DFT results

r2SCAN run on L12 NbZn3 in Pm-3m finished: average volume per atom = 14.8 A^3/atom [measured: volume 15.22 Å³/atom (diffraction)]
PET-OMat-S (machine-learned potential) run on PbSi2 in No. 12, -0.8% biaxial strain in the (001) plane finished: average volume per atom = 26.2 A^3/atom
PET-OMAD-S (machine-learned potential) run on CaAl2HfO6 in No. 44, +1.2% uniaxial strain along [100] finished: average volume per atom = 10.0 A^3/atom
r2SCAN run on GeSb2Se2Te2 in No. 166, +1.5% biaxial strain in the (0001) plane finished: average volume per atom = 27.7 A^3/atom
PET-OMat-S (machine-learned potential) run on Mn2SeTe in No. 8, +1% biaxial strain in the (010) plane finished: average volume per atom = 29.2 A^3/atom
SevenNet-0 (machine-learned potential) run on SrPbSn2O6 in No. 121 finished: average volume per atom = 13.9 A^3/atom
SevenNet-l3i5 (machine-learned potential) run on Ga3AlO6 in No. 8, at 6 GPa finished: average volume per atom = 10.2 A^3/atom
PET-OMat-S (machine-learned potential) run on Ge2Sb2Te5 in Cm, -2.4% uniaxial strain along [001] finished: average volume per atom = 31.8 A^3/atom
LDA run on PbSiBi2 in No. 160, at 2 GPa finished: average volume per atom = 26.4 A^3/atom
PBE run on W3MoFe8 in No. 156, -1% biaxial strain in the (10-10) plane (remark: doubtful) finished: average volume per atom = 12.1 A^3/atom
r2SCAN run on Hf2Ti2C3N in No. 166 finished: average volume per atom = 11.1 A^3/atom
PBEsol run on W3Ge2Si4 in No. 8 finished: average volume per atom = 13.9 A^3/atom
r2SCAN+D3(BJ) run on Bi8Se3Te in No. 156 finished: average volume per atom = 31.8 A^3/atom
PBEsol run on ZnB4Pb in No. 47 finished: average volume per atom = 11.3 A^3/atom
EAM (force field) run on Fe8Co7Ni in P4/mmm, -2% biaxial strain in the (001) plane finished: average volume per atom = 11.3 A^3/atom
GFN1-xTB (tight binding) run on SnGe in No. 186 finished: average volume per atom = 28.3 A^3/atom
LDA run on TiF in No. 131, at 10 GPa finished: average volume per atom = 12.0 A^3/atom
PBEsol run on Pb2Cd2SnTe5 in No. 160, -0.75% biaxial strain in the (0001) plane finished: average volume per atom = 30.0 A^3/atom
rVV10 run on CoPbH3 in No. 63, +2.4% biaxial strain in the (010) plane finished: average volume per atom = 12.2 A^3/atom
r2SCAN run on ε-Fe2N-type W2C finished: average volume per atom = 12.5 A^3/atom
PBE+U run on Ca2Fe2GeO7 in No. 113 finished: average volume per atom = 14.2 A^3/atom
LDA run on Ga5AlP6 in No. 157 finished: average volume per atom = 19.8 A^3/atom
MEAM (force field) run on Mn2FeNi in No. 10, +0.8% biaxial strain in the (001) plane finished: average volume per atom = 12.0 A^3/atom
r2SCAN run on Pt finished: average volume per atom = 15.3 A^3/atom [measured: volume 15.09 Å³/atom (diffraction)]
PBE+D3(BJ) run on AgPO2 in No. 99 finished: average volume per atom = 12.2 A^3/atom
PBEsol run on ZnSeO3 in Pbca, +0.75% uniaxial strain along [100] finished: average volume per atom = 13.5 A^3/atom [measured: unstrained ZnSeO3 (Pbca): volume 13.40 Å³/atom (diffraction)]
rev-vdW-DF2 run on PbSiCSn in No. 156 finished: average volume per atom = 20.5 A^3/atom
PBE run on Hg2SSe in No. 156, +2% biaxial strain in the (0001) plane finished: average volume per atom = 29.4 A^3/atom
PBE run on Nb2WMo in Cmm2, +0.8% uniaxial strain along [100] finished: average volume per atom = 17.0 A^3/atom
MEAM (force field) run on Co2Cu in P-3m1 finished: average volume per atom = 11.4 A^3/atom
Vashishta (force field) run on WZ InP, at 0.5 GPa finished: average volume per atom = 25.7 A^3/atom [measured: InP (F-43m) at ambient pressure: volume 25.03 Å³/atom (diffraction)]
PET-MAD-S 1.6 (machine-learned potential) run on Cd2WGeO6 in R3 finished: average volume per atom = 12.8 A^3/atom